Crystal, Space group, Case, Theory, Result, experiment
α′-gallium sesquisulfide, "Cc, #9", "Hf_Ga center (site 2 of 2), 1 in 12", DD-r²SCANH, theoretical largest Eg near the Fermi energy 1.941 eV; theoretical E_LUMO − E_HOMO 1.168 eV; net spin magnetization integrated over the cell 1 μB; maximum local spin moment 0.320 μB, undoped Ga2S3 (Cc): band gap = 3.4 eV
Y₂Sc₃InN₆, "Pm, #6", -, r²SCAN+SOC, theoretical largest Eg near the Fermi energy 0.834 eV; theoretical E_LUMO − E_HOMO 0.834 eV, -
SrZn₂O₃, "Immm, #71", -, PBEsol0+SOC, theoretical largest Eg near the Fermi energy 3.733 eV; theoretical E_LUMO − E_HOMO 3.733 eV, -
Ba₂NCl, "R3̄m, #166", "O_Cl center, 14.3% O", HSE06, theoretical largest Eg near the Fermi energy 1.459 eV; theoretical E_LUMO − E_HOMO 0.476 eV; net spin magnetization integrated over the cell 1 μB, -
germanium monotelluride, -, "neutral Ge_Te center in a sheet, 36-atom cell", sX-LDA, theoretical largest Eg near the Fermi energy 0.551 eV; theoretical E_LUMO − E_HOMO 0.020 eV, -
silicon dioxide, "P2₁/c, #14", "Ge_Si center (site 3 of 4), 1 in 16", HSE06, theoretical largest Eg near the Fermi energy 7.348 eV; theoretical E_LUMO − E_HOMO 7.348 eV, "undoped SiO2 (quartz, P3121): band gap = 9.0 eV (approximate)"
GaTaO4, I41md, "neutral Ta-on-Ga antisite, 48-atom cell", PBEsol, theoretical largest Eg near the Fermi energy 2.118 eV; theoretical E_LUMO − E_HOMO 0.204 eV, "undoped GaTaO4 (P2/c): band gap = 4.61 eV (powder, diffuse reflectance)"
MgCd₃Zn₂Se₆, "Cm, #8", "S_Se center (site 4 of 6), 1 in 18", TM, theoretical largest Eg near the Fermi energy 1.216 eV; theoretical E_LUMO − E_HOMO 1.216 eV, -